Simulation summary

[RPBE] SbTeI in No. 12 (remark: it relaxed far from the starting structure): formation energy = -0.25 eV/atom [measured: formation enthalpy -55.9 kJ/mol (at 298 K, by electromotive force measurements)]
[r²SCAN+rVV10, corrected for spin-orbit coupling] double perovskite Ba2CoWO6: formation energy = -2.68 eV/atom
[PBEsol] RbAuI3 in No. 12: formation energy = -0.66 eV/atom
[RPA] YAg2 in I4/mmm, on the r2SCAN structure: formation energy = -0.32 eV/atom [measured: formation enthalpy -0.2757 eV/atom (high-temperature direct synthesis calorimetry)]
[vdW-DF-cx] CdI2-type VCl2 in No. 164: formation energy = -1.33 eV/atom [measured: formation enthalpy -462 kJ/mol]
[revPBE+D3] Sn2P2Se6 in No. 14: formation energy = -0.25 eV/atom
[PBE] HoIr in No. 221: formation energy = -0.84 eV/atom [measured: formation enthalpy -161 kJ/mol, or -0.836 eV/atom (298 K, high temperature calorimetry)]
[vdW-DF-cx] c-BAs: formation energy = -0.06 eV/atom
[PET-OMat (a learned potential that was trained on PBE), at its own relaxed structure and not DFT's] FeB-type ZrSi: formation energy = -0.94 eV/atom [measured: formation enthalpy -37 kcal/mol (FeB type, 298 K)]
[r²SCAN+rVV10] Ba2ZnWO6 in No. 225: formation energy = -2.77 eV/atom
[r²SCAN+U] FeGe(OH)6 in P1: formation energy = -1.36 eV/atom
[r²SCANh] CsMnBr3 in No. 194: formation energy = -1.71 eV/atom
[LDA] Fe2P-type Pt2Ge in No. 189: formation energy = -0.37 eV/atom
[r²SCANh] CuAl2-type Zr2Ni: formation energy = -0.28 eV/atom [measured: formation enthalpy -93.5 kJ/mol (by direct synthesis calorimetry)]
[r²SCANh] LiMgPO4 in Pnma: formation energy = -2.80 eV/atom
[r²SCANh] EuB6 in No. 221: formation energy = -0.54 eV/atom